* calcium metagermanate perovskite in Pnma: r²SCANh elastic stiffness c33 365 GPa, elastic stiffness c44 140 GPa, elastic stiffness c66 155 GPa
* perovskite KNiF3 in Pm-3m: optB86b-vdW elastic stiffness c33 161 GPa, elastic stiffness c44 35.8 GPa, elastic stiffness c66 35.8 GPa
* B1 zirconium carbide: DFT (LDA) elastic stiffness c33 523 GPa, elastic stiffness c44 159 GPa, elastic stiffness c66 159 GPa; vs measured: C44 160 GPa (roughly, at room temperature, from phonon dispersion curves)
* BiMn2O5 in Pbam: rev-vdW-DF2 elastic stiffness c33 275 GPa, elastic stiffness c44 80.3 GPa, elastic stiffness c66 68.6 GPa